DFT results

Ni₃PtGeSi₃ (space group Pm, #6), +0.8% biaxial strain in the (001) plane; rVV10; cell volume per atom 14 Å3/atom
Ti₃CaBa₂O₉ (space group P3̄m1, #164); SevenNet-0 (machine-learned potential); E_form -3.1 eV/atom
Nb₅C₂N₃ (space group C2/m, #12); r2SCAN; electronic DOS in a window of about ±0.2 eV centered on the Fermi energy 0.410 states/eV per atom
BiVAs2Br2 (space group Pmm2); optB88-vdW; E_form -0.4 eV/atom
CsCl-type AuCs, +1% uniaxial strain along [110]; PBE; wavenumber of the lowest-lying optical phonon at the Brillouin zone centre (negative if imaginary) 44.82 cm⁻¹; average high-frequency dielectric constant 4.945
Hf₃GeO₈ (space group P2/m, #10), at 3 GPa; LAK; calculated minimum direct band gap 3.390 eV
SiSe₂ (space group I4̄2d, #122); GW (G0W0 from PBE); calculated minimum direct band gap 3.349 eV
Ba2ZnS3 (space group Pnma), -1% biaxial strain in the (001) plane; WC; reciprocal of the direction-averaged inverse hole effective mass 0.664 m_0; energy difference ΔE with respect to the unstrained lattice 1.429 meV/atom; average in-plane normal stress (+ tensile, − compressive) -0.929 GPa
Na2ZnSiO4 (space group Pc); PBE; cell volume per atom 13 Å3/atom; vs expt.: volume 12.51 Å³/atom (diffraction)
AlGa₂As₃ (space group Imm2, #44), -0.8% uniaxial strain along [010]; SevenNet-0 (machine-learned potential); energy difference ΔE with respect to the unstrained lattice 0.373 meV/atom; uniaxial stress σ (positive in tension) -0.624 GPa
Sc₂O₃ (space group R3̄c, #167); PET-MAD-S 1.6 (machine-learned potential); bulk modulus 181 GPa; vs expt.: Sc2O3 (Ia-3): bulk modulus 189 GPa (powder, equation of state)
ZrSrO₃ (space group Pm3̄m, #221), at 5 GPa; PBEsol; calculated minimum direct band gap 3.572 eV
ordered Cd₀.₂Zn₀.₈S (space group R3m, #160); Stillinger-Weber (force field); cell volume per atom 21 Å3/atom
AgV₂O₄ (space group I4₁/amd, #141), no spin; RPBE (remark: doubtful); electronic DOS in a window of about ±0.4 eV centered on the Fermi energy 1.026 states/eV per atom
Zn₂VGe (space group P4/mmm, #123); r2SCAN; electronic DOS in a window of about ±0.2 eV centered on the Fermi energy 0.548 states/eV per atom; mean magnitude of the group velocity on the Fermi surface 4.218 10⁵ m/s; spin polarization around the Fermi energy 46.74 %; maximum spin magnetic moment on a single atom 1.586 Bohr magnetons
WHfO₄ (space group P2₁, #4), +3.6% uniaxial strain along [100], other dimensions held; r2SCAN; energy difference ΔE with respect to the unstrained lattice 15.88 meV/atom; uniaxial stress σ (positive in tension) 13.13 GPa